Simulation summary

crystal	symmetry	system	experimental value	functional	remark	result
rhombohedral Co₄GeSi₃	R3, No. 146	[0001]–[11-20] shear strain: +0.75%	-	GFN1-xTB (tight binding)	-	energy relative to the unstrained structure 0.170 meV per atom; stress in shear 0.625 GPa
trigonal LN	-	-	volume = 10.61 Å³/atom (293 K, diffraction)	DFT (PBEsol)	-	mean atomic volume 10.5 Å³ per atom
Sn4GeSi3	Pmm2	-1.2% biaxial strain in the (010) plane	-	rSCAN	-	energy relative to the unstrained structure 3.337 meV per atom; average in-plane stress (tensile positive) -1.634 GPa
monoclinic WNbO₄	P2₁/c, No. 14	pressurized to 6 GPa	-	MACE-MPA-0 (machine-learned potential)	-	mean atomic volume 11.1 Å³ per atom
HfTiO4	P21/c	-1% uniaxial strain along [100]	-	DFT (PBEsol)	-	mean atomic volume 11.3 Å³ per atom
Ti3WIrCu5	Amm2	at 8 GPa	-	DFT (r2SCAN)	-	a-axis lattice constant 4.334 angstrom; b-axis lattice constant 4.316 angstrom; lattice parameter c 14.10 angstrom; ρ 10.54 g/cm³; average nearest-neighbor distance ⟨dNN⟩ 2.541 angstrom
tetragonal zirconium dioxide (ZrO₂)	P4₂/nmc, No. 137	biaxially strained by -2.4% in the (001) plane	ZrO2 (tetragonal, P42/nmc): smallest direct gap = 5.87 eV (film, nanostructure, 5 nm layers in Al2O3 nanolaminate, Al2O3 absorption subtracted, optical transmission and reflection)	PBE0@PBE	-	calculated min. direct gap 7.077 eV
rhombohedral ZnGaScO₄	R3m, No. 160	-	-	DFT (r2SCAN)	doubtful: it includes the strain energy of another functional's geometry	formation energy -2.61 eV atom⁻¹